We ran PBEsol on CsRbSnI6 (F-43m, no. 216) (+2.25% [111] uniaxial strain) and found that its a is 11.56 angstrom, its mass density is 4.720 g/cm³, its average distance from each atom to its closest neighbor is 3.134 angstrom, its min. I–1NN distance is 2.871 angstrom, its longest I bond length in the first coordination shell is 2.871 angstrom and its mean ε_trans is -0.442 %. We ran r2SCAN on cubic ZrN and found that its B0 is 264 GPa. In the lab, it shows a bulk modulus of 216 GPa (single crystal, from measured single-crystal elastic constants). We ran PBEsol on Ga2NAs (R3m, no. 160) and found that its density of states within about 0.2 eV of the Fermi energy is 0.130 states/eV per atom and its energy difference ΔE with respect to the Pmn21 phase is 145.3 meV per atom. We ran PBEsol on a sheet of MoReS4 (remark: without LO-TO splitting) and found that its highest-frequency Γ mode without LO–TO splitting is 414 cm⁻¹.